First-principles data

r2SCAN gives BiPbRbF₆ [Cmcm] an average volume per atom of 17.5 Å³/atom.
r2SCAN predicts that KGdO2 [R-3m] has an average volume per atom of 16.6 Å³/atom.
r2SCAN gives Rh₃Si₂Te₄ [P2₁/c] an average volume per atom of 20.3 Å³/atom.
r2SCAN gives calcium magnesium silicide [P4/nmm] an average volume per atom of 23.3 Å³/atom. Measurements on CaMgSi (Pnma) find a volume of 22.93 Å³/atom (296 K, diffraction).
r²SCAN+rVV10 predicts that TlZr3N2 [P63/mmc] has an average volume per atom of 15.6 Å³/atom.
rev-vdW-DF2 predicts that calcium diiodide [P-3m1] has an average volume per atom of 39.9 Å³/atom.
r²SCAN+D3 predicts that LaOBr [P4/nmm] has an average volume per atom of 21.3 Å³/atom. As measured, it has a volume of 21.31 Å³/atom (diffraction).
r²SCAN+D4 gives schafarzikite-type zinc antimonite an average volume per atom of 15.3 Å³/atom. In experiments on it, the volume is 15.28 Å³/atom (diffraction).
r²SCAN+rVV10 predicts that GaNiBa₃ [P-6m2] has an average volume per atom of 40.4 Å³/atom.
PBE gives SnLa₃ [I4/mmm] an average volume per atom of 32.2 Å³/atom. Measurements on SnLa3 (Pm-3m) find a volume of 33.65 Å³/atom (diffraction).
r2SCAN gives Zn₂Rh [Pnma] an average volume per atom of 13.5 Å³/atom.
r2SCAN gives CrB-type yttrium monosilicide an average volume per atom of 21.7 Å³/atom.